Simulation summary

* InZnNiTi (F-43m): DFT (r2SCAN) reflectivity (450 nm) 49 %, reflectivity (550 nm) 45 %, reflectivity (633 nm) 42 %, reflectivity (650 nm) 43 %
* monoclinic SnLi2O3: DFT (r2SCAN) pressure coefficient of the band gap dE_g/dP 47.2 meV/GPa, theoretical band-gap deformation potential dE_g/d ln V -4.55 eV, theoretical volume deformation potential of the minimum direct band gap -4.55 eV, incompressibility K 96.4 GPa
* Co2GeSi (P21): DFT (r2SCAN) Im ε_inter at ħω = 0.5 eV 38, Im ε_inter at ħω = 0.75 eV 49, Im ε_inter at ħω = 1 eV 19, Im ε_inter at ħω = 1.25 eV 12, Im ε_inter at ħω = 1.5 eV 18, Im ε_inter at ħω = 2 eV 22
* BeZnS2 (R3m): DFT (r2SCAN) n-type DOS effective mass 0.95 mₑ, effective conduction band density of states (300 K) 2.3e+19 cm^-3, E_CB2 − E_CB1 0.86 eV, mh* 0.68 mₑ, hole density-of-states effective mass 1.6 mₑ, hole effective density of states (Nv) at 300 K 5.3e+19 cm^-3
* Ti2Ta2Mo3 (C2/m): DFT (r2SCAN) G-modulus 67.0 GPa, Young modulus 181 GPa, ν 0.35, crystal density 10.7 g/cc, incompressibility K 200 GPa, universal anisotropic index 0.44
* Ga3V4Hf2C3 (C2/c): DFT (r2SCAN) theoretical E_gap with SO coupling 0.00 eV
* C6H14ClEuN10O7 (P-1): hybrid DFT (HSE06) theoretical band gap 2.2 eV
* PdLa5Se4 (I4/mmm): r2SCAN+rVV10 mean atomic volume 28 A^3/atom
* Zn6Cu5Ir (Cmmm): DFT (r2SCAN) mean Bader basin volume V_Bader of Ir 19.0 Å3, mean Bader basin volume V_Bader of Cu 12.4 Å3, mean Bader basin volume V_Bader of Zn 11.9 Å3
* Nb2MnO6 (C2/m): r2SCAN+U minimum niobium–oxygen bond distance d_min 1.80 angstrom, minimum manganese–oxygen bond distance d_min 2.09 angstrom
* HfTiB4 (P6/mmm): DFT (r2SCAN) mean imaginary part of the interband dielectric function from 800 to 2500 nm 32
* AlZn4Pt5 (P4/mmm): DFT (r2SCAN) bulk elastic modulus 197 GPa
* Al6AuCuLa2 (P4mm): DFT (r2SCAN) mean atomic volume 20 A^3/atom
* Na2InCrSe4 (P2/m): r2SCAN shifted to the HSE06 gap index of refraction at 589 nm almost perpendicular to the ab-plane 2.92, index of refraction at 3° to the a-axis for a wavelength of 589 nm 3.31, real part of the refractive index for E ∥ b at 589 nm 3.39
* Sc2Te3 (C2/c): r2SCAN+rVV10 B/G ratio 1.47, compressional wave velocity 3.99 km/s, sound velocity vT (shear mode) 2.38 km/s, Debye-averaged speed of sound 2.64 km/s, θ_Debye 254 K, minimum lattice thermal conductivity κ_min 0.51 W m-1 K-1
* ZrHfGe (P-62m): DFT (r2SCAN) bulk elastic modulus 135 GPa
* In3Pt2PdY2Gd (Amm2): DFT (r2SCAN) mean Bader basin volume V_Bader of Gd 17.5 Å3, mean Bader basin volume V_Bader of Y 15.5 Å3, mean Bader basin volume V_Bader of Pd 22.5 Å3, mean Bader basin volume V_Bader of Pt 28.8 Å3, mean Bader basin volume V_Bader of In 22.5 Å3
* LaRuRhP2 (I-4m2): DFT (r2SCAN) unscreened Drude ħω_p 3.95 eV, lowest principal unscreened plasma frequency 3.81 eV, lowest plasmon energy 16.82 eV, fraction of incident sunlight absorbed by an opaque specimen 49 %, T_vis of a 10 nm film 29 %, width of the hyperbolic region 0.00 eV
* uzonite (As4S5): hybrid DFT (HSE06) theoretical smallest direct gap 2.80 eV, theoretical E_gap with SO coupling 2.52 eV
* Cd2MgTl3F9 (P-3m1): r2SCAN shifted to the HSE06 gap photon energy hν at the 1 per micron onset of direct absorption 5.28 eV, theoretical E_onset − Eg 0.05 eV, photon energy hν at the 10 per micron onset of direct absorption 5.41 eV, direct optical absorption coefficient α at λ = 589 nm 0.00 per μm, photovoltaic efficiency limit of a 0.5 μm film from direct optical transitions 0.0 %
* HfY5 (Cmmm): DFT (r2SCAN) total magnetic moment per atom 0.1 μB per atom
* In2Sn2Se5 (C2/m): r2SCAN+rVV10 valence-band separation Ev1 − Ev2 1.34 eV
* Au3Cd (Pm-3m): DFT (r2SCAN) Im ε_inter at ħω = 0.5 eV 32, Im ε_inter at ħω = 0.75 eV 8.6, Im ε_inter at ħω = 1 eV 4.1, Im ε_inter at ħω = 1.25 eV 2.5, Im ε_inter at ħω = 1.5 eV 1.8, Im ε_inter at ħω = 2 eV 4.4
* AuHgKS2 (P2/c): r2SCAN+rVV10 mean atomic volume 26 A^3/atom
* Al3MnTi3Ge2 (P-62m): DFT (r2SCAN) 4s-projected electron count per Ge site in the occupied bands 1.3, germanium 4s band centre (filled states only, Fermi level at zero) -9.89 eV, 4p-projected electron count per Ge site in the occupied bands 3.2, germanium 4p band centre (filled states only, Fermi level at zero) -3.94 eV
* VYO3 (P63cm): hybrid DFT (HSE06) largest unsigned sphere-projected magnetic moment among vanadium sites 1.46 μ_B [measured: VYO3 (distorted perovskite, below 71 K, Pnma): ordered moment 1.6 μB (for V, neutron scattering)]
* MnMgRb2Br6 (R-3m): hybrid DFT (HSE06) largest unsigned sphere-projected magnetic moment among manganese sites 4.54 μ_B
* TiPd6Sb (P4/mmm): DFT (r2SCAN) shortest Pd–Pd distance 2.71 angstrom, minimum titanium–palladium bond distance d_min 2.74 angstrom, minimum palladium–antimony bond distance d_min 2.81 angstrom
* Sn3CoY2 (Cm): DFT (r2SCAN) mean atomic volume 23 A^3/atom
* AgSc2S (Cmcm): DFT (r2SCAN) 3d-projected electron count per Sc site in the occupied bands 1.9, scandium 3d band centre (filled states only, Fermi level at zero) -2.48 eV, 4d-projected electron count per Ag site in the occupied bands 9.7, silver 4d band centre (filled states only, Fermi level at zero) -5.64 eV, 3p-projected electron count per S site in the occupied bands 4.8, sulfur 3p band centre (filled states only, Fermi level at zero) -5.38 eV
* CsOH·3H2O (P21/c): r2SCAN+rVV10 minimum oxygen–hydrogen bond distance d_min 0.98 angstrom, minimum cesium–oxygen bond distance d_min 3.05 angstrom
* arsenopyrite-type RhP2: DFT (r2SCAN) mean Bader basin volume V_Bader of Rh 14.7 Å3, mean Bader basin volume V_Bader of P 15.3 Å3